Simulation summary

## YTaN2O [Pmc21], keeping the LaTaN2O lattice
HISS+SOC results
calculated minimum direct band gap: 3.380 eV
measured: unstrained YTaN2O (alloy, Pnma): band gap 2.1 eV (diffuse reflectance)

## Cu3AsSe4 [I-42m]
PBEsol results
density of states within about 0.2 eV of the Fermi energy: 0.334 states/eV per atom

## Al3NP2 [P63mc]
r²SCAN+D4 results
E_f: -0.75 eV per atom

## AlB2-type niobium diboride [P6/mmm], shear strain of +3.6% between the [11-20] and [0001] directions
PBEsol results
remark: without LO-TO splitting
maximum zone-center phonon frequency (no LO-TO splitting): 813 cm^-1

## SrTeF6 [C2/m]
PET-MAD-S 1.6 (machine-learned potential) results
volume: 20.9 Å^3/atom

## Co7Ag [Fm-3m], keeping the Co7Cu lattice
r2SCAN results
lowest optical phonon frequency at Γ (imaginary shown as negative): 107.6 cm^-1

## CrFe4Pt [F-43m]
HSEsol results
volume: 13.3 Å^3/atom

## InB2N2P [P3m1]
r²SCAN+D3(BJ) results
density: 4.400 g/cm³
average nearest-neighbor distance: 1.878 Å
lattice parameter a: 2.695 Å
unit-cell parameter c: 23.45 Å
In-site bond distance averaged over the first neighbor shell: 2.390 Å